Calculated properties

With GGA-PBE, we obtain for C14 Laves phase GdOs$_{2}$ a volume of 18.3 Å³ per atom. Experiment gives it a volume of 18.05 Å³/atom (diffraction).
Calculations on Li$_{2}$Ba$_{6}$Cd$_{2}$S$_{9}$ in P3m1 with GGA-PBEsol yield a volume of 27.6 Å³ per atom.
With r²SCAN, we obtain for CaY$_{2}$O$_{4}$ in Cmc2$_{1}$ an energy of formation of -3.61 eV per atom.
Calculations on Ba$_{3}$Ge$_{4}$Se in P$\bar{4}$3m with HSE yield a theoretical least direct gap of 1.60 eV.
With r²SCAN+rVV10, we obtain for Na$_{2}$AgBi in Cmme a theoretical band gap of 0.60 eV.
Calculations on galenobismutite (PbBi$_{2}$S$_{4}$) with r²SCAN+rVV10 yield a net moment of 0.00 μB per atom.
Calculations on CeOsIr in Imma with r²SCAN yield an energy of formation of -0.53 eV per atom.
Calculations on CsNbN$_{2}$ in P4$_{1}$2$_{1}$2 with GGA-PBE yield an energy above competing phases of -172 meV/atom.